Calculated properties

When PaSc [#187] is calculated with r²SCAN+rVV10, at 300 K with vibrations, the vibrationally corrected r²SCAN volume at 300 K is 23.97 A^3/atom. We ran r²SCAN, at 300 K with vibrations on sigma-Nb2Pt and found that its vibrationally corrected r²SCAN volume at 300 K is 17.11 A^3/atom. When CaFeOSe [#62] is calculated with r²SCAN, at 300 K with vibrations, the vibrationally corrected r²SCAN volume at 300 K is 18.99 A^3/atom. Experimentally, MgS (Fm-3m) has a volume of 17.61 Å³/atom (diffraction). We ran r²SCAN+rVV10, at 300 K with vibrations on zinc-blende magnesium sulfide and found that its vibrationally corrected r²SCAN volume at 300 K is 22.69 A^3/atom. We ran r²SCAN+rVV10, at 300 K with vibrations on scheelite-type calcium selenate and found that its vibrationally corrected r²SCAN volume at 300 K is 12.40 A^3/atom. We ran r²SCAN, at 300 K with vibrations on MgZn2BeO4 [#121] and found that its vibrationally corrected r²SCAN volume at 300 K is 10.45 A^3/atom. We ran r²SCAN+rVV10, at 300 K with vibrations on MgZn2Te3 [Cc] and found that its vibrationally corrected r²SCAN volume at 300 K is 30.04 A^3/atom. We ran r²SCAN, at 300 K with vibrations on Sc3Ni4Ge2Si2 [#71] and found that its vibrationally corrected r²SCAN volume at 300 K is 14.76 A^3/atom. When Mg2VRh5B2 [#127] is calculated with r²SCAN, at 300 K with vibrations, the vibrationally corrected r²SCAN volume at 300 K is 12.83 A^3/atom. When quaternary Heusler MnCoNiSn is calculated with r²SCAN, at 300 K with vibrations, the vibrationally corrected r²SCAN volume at 300 K is 13.91 A^3/atom. We ran r²SCAN, at 300 K with vibrations on chalcopyrite cadmium silicon arsenide and found that its vibrationally corrected r²SCAN volume at 300 K is 24.11 A^3/atom. We ran r²SCAN, at 300 K with vibrations on SrCu2GeSe4 [Ama2] and found that its vibrationally corrected r²SCAN volume at 300 K is 24.27 A^3/atom. We ran r²SCAN, at 300 K with vibrations on ScNi6Ge4 [#166] and found that its vibrationally corrected r²SCAN volume at 300 K is 12.93 A^3/atom. We ran r²SCAN, at 300 K with vibrations on VFeSi2 [#4] and found that its vibrationally corrected r²SCAN volume at 300 K is 12.40 A^3/atom. We ran r²SCAN, at 300 K with vibrations on Ta4N5 [I4/m] and found that its vibrationally corrected r²SCAN volume at 300 K is 11.26 A^3/atom. When MgTi4N5 [#71] is calculated with r²SCAN, at 300 K with vibrations, the vibrationally corrected r²SCAN volume at 300 K is 9.63 A^3/atom.